Computed values

At the r2SCAN+D3(BJ) level, AcAgOSe in P4/nmm (+1% (110) biaxial strain) shows a static k value of 19.0. According to r2SCAN+D4, Ca₃BAsO₃ in P6₃/mmc has a static k value of 12.6. According to DFT-PBEsol, ordered Mg₀.₅Hg₀.₅Te in I4̄2d (remark: doubtful) has a static k value of 13.6. According to DFT-r2SCAN, alpha-PbO2-type GeO₂ (+0.75% (001) biaxial strain) has a static k value of 13.5. Experiment gives unstrained GeO2 (P42/mnm) a static permittivity of 14.5 (single crystal, in the basal plane, infrared reflectance).